Computed values

Task: estimate the WC result for rhombohedral ordered Si$_{0.5}$Ge$_{0.5}$ (R$\bar{3}$m).
Answer: volume 21.7 Å³/atom

Q: What does PBEsol give for orthorhombic NiRh$_{2}$ (Immm)?
A: The volume is 12.5 Å³/atom.

Task: estimate the LDA result for 1T-HfSe$_{2}$.
Answer: volume 23.2 Å³/atom

Task: estimate the PBEsol result for monoclinic NaTlCdS$_{2}$ (C2/m).
Answer: volume 25.1 Å³/atom

Task: estimate the PBEsol result for tetragonal Pd$_{5}$Sn$_{7}$ (I4mm).
Answer: volume 20.6 Å³/atom

Q: What does PBEsol give for double perovskite Sr2AlTaO6 (Fm-3m) (+1% biaxial strain in the (110) plane)?
A: The volume is 11.9 Å³/atom.

Task: estimate the PBEsol result for rhombohedral Ti$_{2}$SnC (R3m).
Answer: volume 14.6 Å³/atom

Q: What does LDA give for SnFBr (C2/m) (at 2 GPa)?
A: The volume is 19.4 Å³/atom.

Q: What does Stillinger-Weber (force field) give for ordered HgS0.25Se0.25Te0.5 (R3m)?
A: The volume is 29.9 Å³/atom.

Q: What does LDA give for cubic ordered CoGa$_{0.5}$Al$_{0.5}$ (Fm$\bar{3}$m)?
A: The volume is 11.1 Å³/atom.

Task: estimate the PBEsol result for GaAlP2 (P3m1) (+3% uniaxial strain along [11-20]).
Answer: volume 20.6 Å³/atom

In experiments on InS (Pnnm), the volume is 23.29 Å³/atom (diffraction).
Task: estimate the r²SCAN+D3(BJ) result for tetragonal InS (I4/mmm).
Answer: volume 22.0 Å³/atom

Task: estimate the r²SCAN result for NiAs-type ScTe (P6$_{3}$/mmc) (+3% [11$\bar{2}$0] uniaxial strain).
Answer: volume 26.0 Å³/atom

Task: estimate the LDA result for tetragonal Ti$_{3}$Ru (P4/mmm).
Answer: volume 14.8 Å³/atom

Task: estimate the MACE-MPA-0 (machine-learned potential) result for cubic Ti$_{3}$SnH (Pm$\bar{3}$m).
Answer: volume 14.4 Å³/atom

In experiments on unstrained BiNbO4 (P-1), the volume is 13.55 Å³/atom (diffraction).
Q: What does r²SCAN give for orthorhombic BiNbO$_{4}$ (Cmc2$_{1}$) (+0.75% [010] uniaxial strain)?
A: The volume is 14.0 Å³/atom.

Q: What does HSE06+D3(BJ) give for TaPt2S3Te3 (Cm)?
A: The volume is 21.0 Å³/atom.

Q: What does PBEsol give for MgZn3Se4 (Pm)?
A: The volume is 23.3 Å³/atom.

Q: What does PBEsol give for Z-phase TaCrN (P4/nmm)?
A: The volume is 10.9 Å³/atom.

Q: What does MACE-MPA-0 (machine-learned potential) give for monoclinic Ni$_{4}$InSb (C2/m)?
A: The volume is 14.0 Å³/atom.

Task: estimate the PBEsol result for LaYCu2Ga6 (Amm2).
Answer: volume 17.9 Å³/atom

Task: estimate the r²SCAN result for tetragonal WSe$_{2}$O (P4/mmm).
Answer: volume 23.0 Å³/atom

Task: estimate the PBEsol result for tetragonal LaYGeMoO$_{8}$ (I$\bar{4}$).
Answer: volume 12.6 Å³/atom

Q: What does r²SCAN give for tetragonal LaAgGa$_{2}$Al (I$\bar{4}$m2)?
A: The volume is 20.5 Å³/atom.